Simulation summary

## BaSrZrTiO6 (F-43m)
HSE06 results
calculated energy band gap: 3.90 eV

## Hf2TaC3 (I4/mmm)
PET-MAD-S 1.6 (machine-learned potential) results
B0: 233 GPa

## Sn6S5Se (Amm2), P = 1 GPa
PBEsol results
mean atomic volume: 23.0 Å^3/atom

## CsLuC2O6 (C2/c), P = 20 GPa
PBEsol results
wavenumber of the lowest-lying optical phonon at the Brillouin zone centre (negative if imaginary): 41.16 cm^-1
relative permittivity εr (electronic contribution, averaged over directions): 3.467
directionally averaged long-wavelength refractive index: 1.862

## CsYSn2O6 (I-42m)
PBEsol results
a-axis lattice constant: 5.683 angstrom
unit cell dimension c: 8.354 angstrom
density ρ: 6.833 g/cm^3
⟨dNN⟩: 2.191 angstrom

## GeHf2N4 (Pm)
PBE results
remark: doubtful
directionally averaged hole effective mass (harmonic mean): 2.080 m_e

## calcite-type FeBO3
PBEsol results
remark: not the ground state
spin polarization P close to the Fermi level: -22.57 %

## Na3V6N11 (P4bm), -2% uniaxial deformation along [100]
r2SCAN results
directionally averaged hole effective mass (harmonic mean): 1.666 m_e
strain-induced change in total energy: 1.316 meV/atom
uniaxial stress (tension positive): -1.490 GPa

## Pb3ZrTi2O9 (Pmm2)
r2SCAN results
static dielectric constant κ: 83.5

## 4H-SiC (P63mc), +0.75% biaxial strain in the (0001) plane
PBE results
wavenumber of the lowest-lying optical phonon at the Brillouin zone centre (negative if imaginary): 190.9 cm^-1
relative permittivity εr (electronic contribution, averaged over directions): 7.160
experiment: unstrained SiC (4-layer polytype, P63mc): electronic permittivity = 6.56 (in the basal plane, long-wavelength limit of Cauchy fit to measured indices)

## BiScH6 (Fm-3m)
PBEsol results
wavenumber of the lowest-lying optical phonon at the Brillouin zone centre (negative if imaginary): -94.66 cm^-1

## rock-salt YAs (Fm-3m), at 3 GPa
PBEsol results
mean atomic volume: 23.0 Å^3/atom
experiment: YAs (Fm-3m) at ambient pressure: volume = 24.21 Å³/atom (diffraction)

## CuSe (P4/nmm), (001) in-plane biaxial strain of +2.4%, no out-of-plane cell relaxation
PBE+D3(BJ) results
remark: without LO-TO splitting
top zone-centre optical mode: 230 cm^-1
experiment: unstrained CuSe (hexagonal CuSe, P63/mmc): highest zone-centre phonon = 262 cm⁻¹ (powder, micro-Raman spectroscopy)

## Co3Pt2Pd3 (P4mm)
PBEsol results
net magnetization: 0.88 μB per atom

## Li2TaSbO6 (R3), P = 12 GPa
MACE-MPA-0 (machine-learned potential) results
mean atomic volume: 10.0 Å^3/atom

## CuGa (P4/mmm)
PBEsol results
electronic DOS in a window of about ±0.2 eV centered on the Fermi energy: 0.334 states/eV per atom

## CaF2-type CoSi2, -1.5% biaxial strain parallel to (111)
SevenNet-l3i5 (machine-learned potential) results
strain-induced change in total energy: 4.112 meV/atom
average in-plane normal stress (+ tensile, − compressive): -3.335 GPa

## BaMgBiCl (P4/nmm), P = 0.5 GPa
PBEsol results
electronic DOS in a window of about ±0.2 eV centered on the Fermi energy: 0.283 states/eV per atom

## CrSBr (Pmmn)
PBE results
calculated energy band gap: 0.39 eV
experiment: optical gap = 1.34 eV (295 K, exciton resonance from polarised reflectance)

## ZnHgSeTe (Pmm2), +1% biaxial strain parallel to (100)
PBE results
first-shell Se bond distance (max.): 2.742 angstrom
εzz (z normal to the (100) plane): -0.806 %

## AsTe (Fm-3m), +1.6% uniaxial deformation along [111]
PBE+D3 results
wavenumber of the lowest-lying optical phonon at the Brillouin zone centre (negative if imaginary): 139.5 cm^-1

## TaNbP2 (P3m1)
PBE results
mean atomic volume: 16.3 Å^3/atom

## Ta3SnS6 (P6_3/mcm), -1% biaxial strain parallel to (11-20)
PBEsol results
mean atomic volume: 20.3 Å^3/atom

## AlCo (C2/m)
PBEsol results
net magnetization: 0.21 μB per atom

## CsBiTi2O6 (P4/mmm)
HSE03 results
remark: doubtful
calculated energy band gap: 2.62 eV

## La2FeAlO6 (Fm-3m), at 7.5 GPa
vdW-DF2 results
net magnetization: 0.50 μB per atom

## Mo3ReS5Se3 (P3m1), (0001) in-plane biaxial strain of +1.6%, no out-of-plane cell relaxation
LDA results
max. atomic spin moment ms: 0.000 Bohr magnetons

## HfSiC2 (P3m1)
PET-OMat-S (machine-learned potential) results
remark: without LO-TO splitting
top zone-centre optical mode: 842 cm^-1

## TiWO5 (Amm2)
PBE results
formation energy per atom: -2.43 eV per atom

## GeSi2C2Sn (Cm), -2% uniaxial deformation along [001]
PBEsol results
electronic DOS in a window of about ±0.2 eV centered on the Fermi energy: 0.089 states/eV per atom
strain-induced change in total energy: 2.605 meV/atom
uniaxial stress (tension positive): -2.717 GPa

## GaAl2As3 (I-4m2), -2% biaxial strain parallel to (001)
MACE-MPA-0 (machine-learned potential) results
strain-induced change in total energy: 5.573 meV/atom
average in-plane normal stress (+ tensile, − compressive): -1.906 GPa

## TiMo2 (I4/mmm)
PET-OMAD-S (machine-learned potential) results
c44: 53.30 GPa
Poisson's ratio νH in the Hill approximation: 0.347
vL (polycrystal): 5.667 km s⁻¹
vt (polycrystal): 2.744 km s⁻¹
Debye temperature ΘD from the average sound velocity: 369.5 K